Calculated properties

| Formula | Symmetry | Case | Method | Remark | Result | lab value |
|---|---|---|---|---|---|---|
| TiNb3Pd12 | P-3m1 | - | GGA-PBEsol | - | formation energy -0.46 eV per atom | - |
| LiYRhSb | F-43m | - | AM05 | - | elastic constant C44 69.45 GPa; Poisson's ratio (Hill average) 0.273; longitudinal speed of sound in a polycrystal 4.912 km/s; transverse speed of sound in a polycrystal 2.745 km/s; elastic Debye temperature 349.2 K | - |
| monoclinic Li₄CdN₂ | C2/m | -2.4% (0001) biaxial strain | LDA | - | volume 10.2 Å³ per atom | - |
| trigonal ordered PbGe₀.₂₅Si₁.₇₅ | P3m1 | external pressure of 8 GPa | GGA-PBEsol | doubtful: it relaxed to a cell whose proportions differ from the given one's by over 8% | calculated band gap 0.00 eV | - |
| monoclinic MoAu₄ | C2/m | +1% (010) biaxial strain | PBEsol+DMFT | - | largest lasting moment of a d shell in the paramagnet 1.604 μB; largest instantaneous moment of a d shell 2.402 μB | - |
| orthorhombic CaZrO₃ | - | uniaxial strain ∥ [010]: +1.6%, transverse dimensions constant | GLLB-SC | - | calculated smallest direct gap 7.221 eV | - |
| SnC2N2Se2 | P-1 | - | MS1 | - | electron effective mass 1.25 electron masses | - |
| orthorhombic Ag₃Cu | Pmmn | - | MS-B86bl | doubtful: it includes the strain energy of another functional's geometry | formation energy 0.08 eV per atom | - |
| monoclinic Tl₂Cu₂HfSe₄ | C2/m | - | HSE | - | calculated smallest direct gap 0.993 eV | - |
| monoclinic Au₂InBi₂ | P2₁/m | +1.6% (100) biaxial strain | GGA-PBEsol | - | strain normal to the (100) plane -1.906 % | - |
| orthorhombic Ni₃Ag | Pmm2 | - | LDA | - | volume 11.6 Å³ per atom | - |
| rhombohedral BaSrSbBr | R3m | - | DSH | - | calculated smallest direct gap 2.323 eV | - |
| Al2Ge2O7 | C2/m | at 9 GPa | r²SCAN | - | shear modulus (Hill average) 86.53 GPa; Young's modulus (Hill average) 229.3 GPa; Poisson's ratio (Hill average) 0.325; longitudinal speed of sound in a polycrystal 8.518 km/s; transverse speed of sound in a polycrystal 4.338 km/s | - |
| monoclinic Zn₃Hg₅Se₄Te₄ | Cm | P1 chemical order, 58% hetero-pairs | GGA-PBEsol | - | energy relative to the Cm order with 58% unlike pairs -0.003 meV/atom | - |
| monoclinic SrTaH₇ | P2₁/m | - | GGA-PBEsol | - | calculated smallest direct gap 1.238 eV | - |
| La6YSe8 | Fm-3m | - | GGA-PBEsol | - | lowest optical phonon at the zone centre (negative if imaginary) 65.78 cm⁻¹ | - |
| BaPtIrSi2 | I-4m2 | - | MS0 | - | density of states within about 0.2 eV of the Fermi level 0.348 states/eV per atom | - |
| tetragonal Y₂RePt₃Si₄ | P4̄m2 | +3% (001) biaxial strain | v2-sregTM | - | density of states within about 0.2 eV of the Fermi level 0.383 states/eV per atom | - |
| tetragonal BaLaFeTaO₆ | I4̄ | - | LDA | - | density of states within about 0.2 eV of the Fermi level 0.412 states/eV per atom; spin polarisation near the Fermi level -100 %; largest spin moment on one atom 3.469 μB | - |
| tetragonal LaAsSb | P4/nmm | - | GGA-PBEsol | - | volume 26.3 Å³ per atom | - |
| Ba2CaCu2Tl2O8 | I4/mmm | - | GGA-PBEsol | - | volume 14.5 Å³ per atom | volume = 14.52 Å³/atom (diffraction) |
| tetragonal Rb₂AgBr₇ | I4/mmm | - | vdW-DF-C09 | - | hole mass (harmonic mean over directions) 0.862 m_e | - |
| rhombohedral Al₃PO₇ | R3m | - | r²SCAN | - | lattice constant a 7.693 Å; lattice constant c 6.501 Å; density 3.347 g/cm³; mean distance to the nearest neighbour 1.672 Å | - |
| K2ZnCl2Br2 | I4/mmm | - | LDA+U | - | volume 25.1 Å³ per atom | - |